intermetallic PdNi (Pmmn), magnetic moments reversed on every other (010) plane; PBE; magnetization M 0.00 μB per atom
LaMnSi2 (lanthanum manganese silicide) (Cmcm), (100) plane strained biaxially by +1.2%; RPBE; magnetization M 0.48 μB per atom; vs experiment: unstrained LaMnSi2 (Cmcm): saturation moment per atom 0.45 μB (powder, 4.2 K, magnetisation extrapolated to infinite field)